PBEsol+SOC predicts that Sr2Fe2OS2Cl2 (I4/mmm) has a density of states within about 0.2 eV of the Fermi level of 0.390 states/eV per atom, a largest spin moment on one atom of 3.462 μB and a largest orbital moment on one atom, in size of 0.059 μB.
WC gives Lu4CS3 (I4/mmm) (in the unit cell of Sc4CS3) a density of states within about 0.2 eV of the Fermi level of 0.253 states/eV per atom.
HSE06 gives Rh3AuAl4 (P4/mmm) a density of states within about 0.2 eV of the Fermi level of 0.191 states/eV per atom.
PBEsol predicts that ZnCuPt2 (Cmmm) has a density of states within about 0.2 eV of the Fermi level of 0.407 states/eV per atom, a mean Fermi velocity of 6.410 10⁵ m/s, a shear modulus (Hill average) of 69.76 GPa, a Young's modulus (Hill average) of 188.9 GPa, a Drude plasma energy (mean over directions) of 6.420 eV and a resistivity times mean free path, ρλ (mean over directions) of 9.373 10⁻¹⁶ Ω m².
rVV10 gives ReMo2SSe5 (Cm) a density of states within about 0.2 eV of the Fermi level of 0.536 states/eV per atom, a shear modulus (Hill average) of 26.31 GPa, a Young's modulus (Hill average) of 66.83 GPa and a Poisson's ratio (Hill average) of 0.270.
PBEsol gives Ti2N (dititanium nitride) (Pmmn) (in the unit cell of Mo2N) a density of states within about 0.2 eV of the Fermi level of 0.887 states/eV per atom, a Drude plasma energy (mean over directions) of 3.775 eV and a resistivity times mean free path, ρλ (mean over directions) of 9.902 10⁻¹⁶ Ω m².
PBEsol gives Cr3Ta4 (I4/mmm) (in the unit cell of Ta4Mo3) a density of states within about 0.2 eV of the Fermi level of 1.325 states/eV per atom.
r2SCAN predicts that ThCr2Si2-type Co2SrSi2 (I4/mmm) has a density of states within about 0.2 eV of the Fermi level of 0.339 states/eV per atom, a Drude plasma energy (mean over directions) of 3.689 eV, a Drude plasma energy (in the basal plane) of 3.349 eV, a Drude plasma energy (along c) of 4.288 eV, a resistivity times mean free path, ρλ (mean over directions) of 19.78 10⁻¹⁶ Ω m² and a resistivity times mean free path, ρλ (in the basal plane) of 21.26 10⁻¹⁶ Ω m².
r²SCAN-L gives BiIrTi6 (Pm-3) (under biaxial strain of +0.5% in the (001) plane) a density of states within about 0.2 eV of the Fermi level of 1.072 states/eV per atom.
PBEsol predicts that Sc2OS (R-3m) has a density of states within about 0.2 eV of the Fermi level of 0.229 states/eV per atom, a mean Fermi velocity of 2.842 10⁵ m/s, a shear modulus (Hill average) of 86.29 GPa, a Young's modulus (Hill average) of 214.4 GPa, an elastic constant C11 of 248.1 GPa and an elastic constant C12 of 79.06 GPa.
HSE06 gives Mo2CSi (P63/mmc) (in the unit cell of Ti2CSi) a density of states within about 0.2 eV of the Fermi level of 0.484 states/eV per atom.
optB88-vdW gives Mg3Cu2Rh (P4/mmm) a density of states within about 0.2 eV of the Fermi level of 0.335 states/eV per atom.
r2SCAN gives CuSr2O2F2 (I4/mmm) a density of states within about 0.2 eV of the Fermi level of 0.100 states/eV per atom.
PBEsol gives D022-GaMn3 (I4/mmm) (uniaxially strained by +2% along [001]) a density of states within about 0.2 eV of the Fermi level of 0.852 states/eV per atom, a mean Fermi velocity of 2.814 10⁵ m/s, a spin polarisation near the Fermi level of -49.09 %, a largest spin moment on one atom of 2.566 μB, an energy relative to the unstrained cell of 1.565 meV/atom and a uniaxial stress, positive in tension of 2.315 GPa. In experiments on unstrained GaMn3 (I4/mmm), the ordered moment is 2 μB (powder, for Mn, neutron diffraction).
PBEsol gives MoW4Nb (C2/m) (at 6 GPa) a density of states within about 0.2 eV of the Fermi level of 0.403 states/eV per atom.
MS1 gives Ti2MoAl (P4/mmm) a density of states within about 0.2 eV of the Fermi level of 0.639 states/eV per atom and a mean Fermi velocity of 3.712 10⁵ m/s.
optPBE-vdW predicts that RuFe2Mn (I4/mmm) has a density of states within about 0.2 eV of the Fermi level of 1.637 states/eV per atom, a mean Fermi velocity of 3.199 10⁵ m/s, a shear modulus (Hill average) of 142.0 GPa, a Young's modulus (Hill average) of 364.4 GPa, an elastic constant C11 of 391.1 GPa and an elastic constant C12 of 231.1 GPa.
LDA predicts that Zr3MgN (Pmmm) (at 4 GPa) has a density of states within about 0.2 eV of the Fermi level of 0.599 states/eV per atom.
r2SCAN gives corundum V2O3 (R-3c) (-1% biaxial strain in the (11-20) plane) a density of states within about 0.2 eV of the Fermi level of 0.500 states/eV per atom, a spin polarisation near the Fermi level of 100 % and a largest spin moment on one atom of 1.646 μB. Experiment gives unstrained V2O3 (R-3c) an ordered moment of 1.2 μB (for V).
LDA gives RhCaN (P42/mmc) a density of states within about 0.2 eV of the Fermi level of 0.438 states/eV per atom.
r2SCAN gives Ba2IrO3 (Immm) a density of states within about 0.2 eV of the Fermi level of 0.269 states/eV per atom.
LAK predicts that Ga5PBi3Sb (Imm2) has a density of states within about 0.2 eV of the Fermi level of 0.038 states/eV per atom.
r2SCAN predicts that CuScHf (P4/nmm) (in the unit cell of HfTiCu) (remark: doubtful: two programs disagree under PBEsol) has a density of states within about 0.2 eV of the Fermi level of 0.618 states/eV per atom, a largest spin moment on one atom of 0.434 μB, a Drude plasma energy (mean over directions) of 3.454 eV, a Drude plasma energy (in the basal plane) of 3.829 eV, a Drude plasma energy (along c) of 2.546 eV and a resistivity times mean free path, ρλ (mean over directions) of 17.55 10⁻¹⁶ Ω m².
r2SCAN predicts that CoLuC2 (Amm2) (applied [001]–[010] shear of +1.5%) has a density of states within about 0.2 eV of the Fermi level of 0.364 states/eV per atom, an energy relative to the unstrained cell of 1.196 meV/atom and a shear stress of 2.269 GPa.
PBEsol+SOC gives Cu3BaO4 (Cmmm) (uniaxially strained by +4.5% along [001]) a density of states within about 0.2 eV of the Fermi level of 0.339 states/eV per atom, a largest spin moment on one atom of 0.190 μB and a largest orbital moment on one atom, in size of 0.035 μB.
r2SCAN predicts that Ca4La4IrRu (I4/mmm) has a density of states within about 0.2 eV of the Fermi level of 0.809 states/eV per atom.
PBEsol predicts that BiBaAs (P21/m) (in the unit cell of BaSbAs) (remark: doubtful) has a density of states within about 0.2 eV of the Fermi level of 0.356 states/eV per atom.
PBEsol gives Ni3CuRh2 (Cmmm) a density of states within about 0.2 eV of the Fermi level of 1.707 states/eV per atom, a spin polarisation near the Fermi level of -23.25 % and a largest spin moment on one atom of 0.333 μB.
rMS-RPBEl predicts that ordered W0.75Mo0.25 (Ama2) (remark: doubtful) has a density of states within about 0.2 eV of the Fermi level of 0.347 states/eV per atom.
LDA gives Zr2BaNaO6 (P4/mmm) a density of states within about 0.2 eV of the Fermi level of 0.610 states/eV per atom.
HSE03+SOC gives InCrHf2 (P4/mmm) (uniaxially strained by +2.4% along [100]) a density of states within about 0.2 eV of the Fermi level of 0.408 states/eV per atom, a mean Fermi velocity of 4.048 10⁵ m/s, an energy relative to the unstrained cell of 5.493 meV/atom and a uniaxial stress, positive in tension of 3.725 GPa.
r2SCAN gives AuTa (Cmme) a density of states within about 0.2 eV of the Fermi level of 0.684 states/eV per atom, a mean Fermi velocity of 5.111 10⁵ m/s, a Drude plasma energy (mean over directions) of 6.516 eV and a resistivity times mean free path, ρλ (mean over directions) of 8.261 10⁻¹⁶ Ω m².